{"formula": "Cs2In2(Te4O10)(TeO3)2", "sg": "P-1, #2", "xc": "SCAN", "formation energy [eV atom⁻¹]": -1.42}
{"formula": "A15 Mo3Al", "sg": "Pm-3n", "xc": "vdW-DF2", "formation energy [eV atom⁻¹]": -0.22}
{"formula": "α-Mg3Sb2", "xc": "r2SCAN", "formation energy [eV atom⁻¹]": -0.50, "experimental value": "formation enthalpy = -68.1 kcal/mol"}
{"formula": "KBaB5O9", "sg": "P2_1/c, #14", "xc": "PBEsol", "formation energy [eV atom⁻¹]": -2.62}
{"formula": "KEuSiS4", "sg": "P2_1, #4", "xc": "PBE0", "formation energy [eV atom⁻¹]": -1.39}
{"formula": "sylvanite AgAuTe4", "xc": "PBE", "formation energy [eV atom⁻¹]": -0.07}
{"formula": "celestine (SrSO4)", "sg": "Pnma", "xc": "PBE", "formation energy [eV atom⁻¹]": -2.20, "experimental value": "formation enthalpy = -1453.2 kJ/mol, or -2.5102 eV/atom (celestite, 298 K)"}
{"formula": "CsCl-type YMg", "xc": "BLYP", "formation energy [eV atom⁻¹]": -0.10, "experimental value": "formation enthalpy = -25.2 kJ/mol (powder)"}
{"formula": "delafossite LaCuO2", "sg": "R-3m, #166", "xc": "vdW-DF2", "formation energy [eV atom⁻¹]": -2.69}
{"formula": "Pd2Al", "sg": "Pnma, #62", "xc": "r²SCANh", "formation energy [eV atom⁻¹]": -0.90}
{"formula": "HoPt3", "sg": "Pm-3m, #221", "xc": "BLYP", "formation energy [eV atom⁻¹]": -1.10}
{"formula": "aragonite-type PbCO3", "xc": "revTPSS", "formation energy [eV atom⁻¹]": -1.35, "experimental value": "formation enthalpy = -700 kJ/mol (cerussite, 298 K)"}
{"formula": "schreibersite (Fe3P)", "xc": "LAK", "formation energy [eV atom⁻¹]": -0.16, "experimental value": "formation enthalpy = -39 kcal/mol, or -0.423 eV/atom (298 K)"}
{"formula": "LiSrAlF6 (LiSAF)", "xc": "rVV10", "formation energy [eV atom⁻¹]": -3.73}
{"formula": "half-Heusler HfPdSn", "xc": "r²SCANh", "formation energy [eV atom⁻¹]": -0.84}
{"formula": "seligmannite (PbCuAsS3)", "xc": "HSE06", "formation energy [eV atom⁻¹]": -0.38}
{"formula": "YbIn3", "sg": "Pm-3m, #221", "xc": "BLYP", "formation energy [eV atom⁻¹]": -0.28}
{"formula": "AgBiP2S6", "sg": "P-1, #2", "xc": "HSE06+D3", "formation energy [eV atom⁻¹]": -0.34}
{"formula": "antifluorite Li2O", "xc": "PBE", "formation energy [eV atom⁻¹]": -1.84, "experimental value": "formation enthalpy = -142.6 kcal/mol (anti-fluorite, 298 K)"}
{"formula": "RhAs3", "sg": "Im-3, #204", "xc": "optB88-vdW", "formation energy [eV atom⁻¹]": -0.40}
{"formula": "K4Ge(P2S6)2", "sg": "C2/c, #15", "xc": "vdW-DF3-opt2", "formation energy [eV atom⁻¹]": -0.70}
{"formula": "AgVO2(IO3)2", "sg": "Pccn, #56", "xc": "BLYP", "remark": "it relaxed far from the starting structure", "formation energy [eV atom⁻¹]": -0.82}
{"formula": "Ag2Nb(S2)(P2S6)", "sg": "Pnma, #62", "xc": "vdW-DF-cx", "formation energy [eV atom⁻¹]": -0.41}
{"formula": "sulvanite Cu3NbSe4", "sg": "P-43m, #215", "xc": "BEEF-vdW", "formation energy [eV atom⁻¹]": -0.51}
{"formula": "Ga2Sn2S5", "sg": "Pna2_1, #33", "xc": "optB86b-vdW", "formation energy [eV atom⁻¹]": -0.64}
{"formula": "SrHI3O9", "sg": "P2_1/c, #14", "xc": "RPBE", "remark": "it relaxed far from the starting structure", "formation energy [eV atom⁻¹]": -0.69}
{"formula": "Tl3VS4", "sg": "I-43m, #217", "xc": "vdW-DF-cx", "formation energy [eV atom⁻¹]": -0.62}
{"formula": "Ta2NiS5", "sg": "Cmcm, #63", "xc": "rVV10", "formation energy [eV atom⁻¹]": -0.94}
{"formula": "Ba3Er2P4S16", "sg": "Pbcn, #60", "xc": "MS2", "formation energy [eV atom⁻¹]": -1.30}
{"formula": "1T-TiSe2", "sg": "P-3m1, #164", "xc": "vdW-DF2", "formation energy [eV atom⁻¹]": -1.11}
{"formula": "olivine-type Cd2GeO4", "sg": "Pnma, #62", "xc": "r²SCAN0", "formation energy [eV atom⁻¹]": -1.58}
{"formula": "half-Heusler DyNiSb", "xc": "HSEsol", "formation energy [eV atom⁻¹]": -1.14}